{"formula": "ordered InSb0.5As0.5", "sg": "P-4m2", "xc": "PBE", "crystal density [g/cm3]": 5.364, "mean nearest-neighbour distance [angstrom]": 2.749, "unit-cell parameter a [angstrom]": 4.539, "lattice constant c [angstrom]": 6.404, "average distance from the Sb site to its 4 nearest neighbors [angstrom]": 2.839}
{"formula": "Pd-Mn compound PdMn2", "sg": "P-3m1", "xc": "PBE", "remark": "not the ground state", "average volume per atom [Å³ per atom]": 14.8}
{"formula": "ordered Ge0.75Si0.25O2", "sg": "R-3", "xc": "PBE0@PBE", "calculated VBM–CBM gap [eV]": 4.04}
{"formula": "PrScAgZn", "sg": "P4mm", "xc": "r2SCAN", "net magnetization [μB/atom]": 0.65}
{"formula": "Pt-Ni-Al compound PtNi5Al2", "sg": "R-3m", "case": "at 4 GPa", "xc": "WC", "DOS within ~0.2 eV of EF [states/eV per atom]": 0.758}
{"formula": "Ga2AlN3", "sg": "P63mc", "xc": "HSE06@PBE", "calculated min. direct gap [eV]": 3.586, "experimental value": "Ga2AlN3 (alloy, P63mc): band gap = 4.09 eV (film, photoluminescence peak)"}
{"formula": "bismuth iridium cobalt oxide Bi2IrCoO6", "sg": "P4mm", "xc": "MACE-MPA-0 (machine-learned potential)", "remark": "doubtful: it relaxed to a cell whose proportions differ from the given one's by over 8%; without LO-TO splitting", "highest phonon wavenumber at q = 0 (without LO–TO splitting) [1/cm]": 653}
{"formula": "cubic InP", "sg": "F-43m", "case": "+1% biaxial strain in the (001) plane, other dimensions held", "xc": "GW (G₀W₀@PBE)", "calculated min. direct gap [eV]": 0.870, "experimental value": "unstrained InP (cubic (-43m), F-43m): band gap = 1.35 eV"}
{"formula": "wurtzite InAs", "sg": "P63mc", "case": "+1% biaxial strain in the (0001) plane", "xc": "SevenNet-0 (machine-learned potential)", "frequency of the lowest Γ-point optical mode (negative values denote imaginary frequencies) [1/cm]": 45.31}
{"formula": "cassiterite (SnO2)", "xc": "HSE06@PBE", "calculated min. direct gap [eV]": 2.724, "experimental value": "band gap = 3.6 eV (bulk)"}
{"formula": "HfNbCN", "sg": "P4/mmm", "xc": "PBEsol", "C13 [GPa]": 105.7, "C33 [GPa]": 732.0, "C44 [GPa]": 164.3, "VRH Poisson's ratio": 0.227, "aggregate compressional wave velocity VP [km/s]": 7.152, "polycrystalline transverse sound velocity [km/s]": 4.250}
{"formula": "ReSTe", "sg": "P-3m1", "xc": "PBE+D3(BJ)", "frequency of the lowest Γ-point optical mode (negative values denote imaginary frequencies) [1/cm]": 15.59}
{"formula": "B2 ZrRu", "sg": "Pm-3m", "case": "+1.2% biaxial strain in the (001) plane", "xc": "PBE", "DOS within ~0.2 eV of EF [states/eV per atom]": 0.332, "average Fermi velocity [10⁵ m/s]": 6.227, "E(ε) − E(0) [meV/atom]": 6.057, "average in-plane stress (σxx + σyy)/2 (tensile > 0) [GPa]": 4.601}
{"formula": "Al3PAs2", "sg": "Imm2", "xc": "mBJ", "calculated min. direct gap [eV]": 2.341}
{"formula": "ordered Bi2S1.5Te1.5", "sg": "Cm", "case": "+1.6% biaxial strain in the (100) plane", "xc": "PBE+D3(BJ)", "d_max from Bi to its first coordination shell [angstrom]": 3.257, "strain component in the direction normal to (100) [%]": -1.842}
{"formula": "Ga3SbAs2", "sg": "P3m1", "xc": "r2SCAN", "C44 [GPa]": 36.77, "VRH Poisson's ratio": 0.242, "theoretical Vickers hardness (Hv, empirical model) [GPa]": 6.095, "aggregate compressional wave velocity VP [km/s]": 4.702, "polycrystalline transverse sound velocity [km/s]": 2.744, "Debye temperature ΘD from the average sound velocity [K]": 310.6}